Crystal	Space group	Case	Theory	Remark	Result	observed
TiNiSi2 (titanium nickel silicide)	Pmmm, #47	biaxial ε∥ = +1.5% on (010) ≡ {110}_tet	AM05	-	electronic DOS in a window of about ±0.4 eV centered on the Fermi energy 0.520 states/eV per atom	-
B3 AlSb (110) surface	-	thickness t = 6.5 Å	PET-OMAD-S (machine-learned potential)	-	surface energy per unit area 0.62 J/m²	-
W2S3Se	P-6m2	Cl substituting for S (site 3 of 3), 1 in 18	PBE+D3(BJ)	-	substitution energy E_sub 1.64 eV	-
Rh2O3(II)-type Al2O3	-	-	DFT-PBEsol	-	atomic volume 8.4 Å³/atom	Al2O3 (R-3c): volume 8.47 Å³/atom (diffraction)
SnGeO4 (010) surface	Cmmm, #65	thickness t = 6.6 Å	HSE06@PBE	-	ionization energy 9.05 eV	-
Ga5AlAs6 (gallium aluminum arsenide)	P2, #3	Ge_Ga center (site 2 of 3), 1 in every 10 substituted	DFT-PBE	-	lattice parameter along the a axis 5.797 Å; b lattice parameter 5.796 Å; length of lattice vector c 9.128 Å; avg. dopant–NN distance (4 neighbors) 2.535 Å; change in average atomic volume 1.409 %	-
Pt-Cu compound PtCu5	Cmmm, #65	-	DFT-PBEsol	-	computed electronic band gap 0.00 eV	-
Hf-Ag-Cd compound Hf2AgCd	P4mm, #99	neutral Ag_Hf center (next to 4 Ag and 8 Hf), (001)-oriented, in-plane biaxial strain of -1.5%, supercell size 32 atoms	DFT-PBE	-	electronic DOS in a window of about ±0.4 eV centered on the Fermi energy 0.512 states/eV per atom	-
Mg4ZnO5 (magnesium zinc oxide)	R-3m, #166	Li_Mg center (site 2 of 2), 1 in every 16 substituted	DFT-PBE	doubtful	total spin magnetic moment of the cell 0.409 μB; largest single-site spin moment (m_max) 0.081 μB	-
SnSi3	P3m1	-	HSEsol	-	computed electronic band gap 0.45 eV	-
Au-Cu-Sn compound AuCuSn2	-	(10-10)-oriented film, ~8 Å thick	DFT-PBE	-	electronic DOS in a window of about ±0.2 eV centered on the Fermi energy 0.605 states/eV per atom	-
Nb3W2C2N3	P3m1, #156	-	SevenNet-l3i5 (machine-learned potential)	-	elastic tensor component C44 131.3 GPa; Voigt-Reuss-Hill Poisson ratio ν_VRH 0.319	-
SnPt2Se6 (tin platinum selenide)	P-3m1, #164	Cl_Se center (site 1 of 3), 1 in every 24 substituted	PBE+D3(BJ)	doubtful: it relaxed to a cell whose proportions differ from the given one's by over 8%	substitution energy E_sub 0.53 eV	-
4H-Ge	P63/mmc, #194	-	PET-OMat-S (machine-learned potential)	-	atomic volume 24.0 Å³/atom	Ge (Fd-3m): volume 22.64 Å³/atom (298 K, diffraction)
GeSe2 (100) surface	Fdd2, #43	thickness t = 12.7 Å	HSE06@PBE	-	CBM depth below vacuum 4.07 eV	-
InGa3Se3S	P3m1, #156	I_Se center (site 1 of 3), 1 in every 12 substituted	r²SCAN+D4	doubtful	substitution energy E_sub 1.63 eV	-
GaAl3As3Bi (11-20) surface	R3m, #160	thickness t = 4.1 Å	DFT-HSE06	-	computed electronic band gap 2.30 eV	-
HfNbC2 (hafnium niobium carbide)	Pmmm, #47	Y_Hf center, +0.8% biaxial strain in the (100) plane (cubic {110}), 1 in 8 substituted	DFT (LDA)	doubtful: it includes the strain energy of another functional's geometry	substitution energy E_sub 1.67 eV	-
CdZn3O4 (cadmium zinc oxide)	Amm2, #38	-	DFT (LDA)	-	ΔEf -1.44 eV/atom	-
CuPt-ordered InGaP2 (11-20) surface	R3m, #160	thickness t = 7.9 Å	HSE06@PBE	-	computed electronic band gap 1.49 eV	bulk Ga0.5In0.5P (CuPt-ordered, R3m): band gap 1.85 eV (298 K, ordered alloy, smallest gap observed)
orthorhombic PdSe2	Pbca	(100) surface, 6.3 Å film	DFT-PBE	-	electronic DOS in a window of about ±0.2 eV centered on the Fermi energy 0.250 states/eV per atom	-
Ta2O5	Pbam	-	DFT-PBE	-	computed widest DOS gap near the Fermi level EF 2.944 eV; computed energy gap between occupied and unoccupied states 2.944 eV	Ta2O5 (Amm2): band gap 4.0 eV (powder, diffuse reflectance)
Y4Ti3SnO14 (yttrium titanium tin oxide)	R-3m, #166	-	TPSS	doubtful	reciprocal of the direction-averaged inverse hole effective mass 1.135 m₀	-
β-PbO	Pbcm	sheet, 1 layer	GLLB-SC	-	reciprocal of the direction-averaged inverse hole effective mass 1.904 m₀	-